Simulation summary

B1WC predicts that tetragonal Ag2HgSnS4 (I-42m) has a calculated bandgap of 0.91 eV. Experimentally, Ag2HgSnS4 (orthorhombic) has a band gap of 1.38 eV (298 K).
vdW-DF-cx gives orthorhombic PtGeSi (Imm2) a ΔH_f of -0.10 eV/atom.
MACE-MPA-0 (machine-learned potential) gives tetragonal Ba4ZnAu (P4/mmm) an elastic constant C44 of 5.12 GPa, a frequency of the highest optical mode at Γ in the computed cell of 84.66 cm-1, a Poisson's ratio (Hill) of 0.336, a speed of sound (longitudinal, polycrystalline) of 2.530 km s⁻¹, a transverse sound velocity v_t of the polycrystalline aggregate of 1.256 km s⁻¹ and an elastic-constant Debye temperature T_D of 118.5 K.
optB88-vdW gives YSc3 (P63/mmc) a density of states within about 0.2 eV of the Fermi energy of 1.998 states/eV per atom.
rSCAN predicts that Mg3BN3 (P63/m) has an electron band mass of 0.33 mₑ.
r2SCAN gives tetragonal BaCa2Y (P4/mmm) a ρλ perpendicular to the c-axis of 24.33 10⁻¹⁶ Ω m² and a bulk resistivity × MFP, c direction of 39.69 10⁻¹⁶ Ω m².
r2SCAN predicts that rhombohedral MgZn4Se2Te3 (R3m) (at the lattice parameters of MgCd4Se2Te3) has a mean distance to the closest neighbouring atom of 2.691 Å and an average Zn-site bond length (4 nearest neighbors) of 2.729 Å.
HSE06 gives Mn3Si (Fm-3m) a density of states within about 0.2 eV of the Fermi energy of 0.299 states/eV per atom, a DOS spin polarization near E_F of -100 % and a largest single-site spin moment (m_max) of 1.332 Bohr magnetons. As measured, it has an ordered moment of 0.19 μB (single crystal, for Mn, single-crystal neutron diffraction).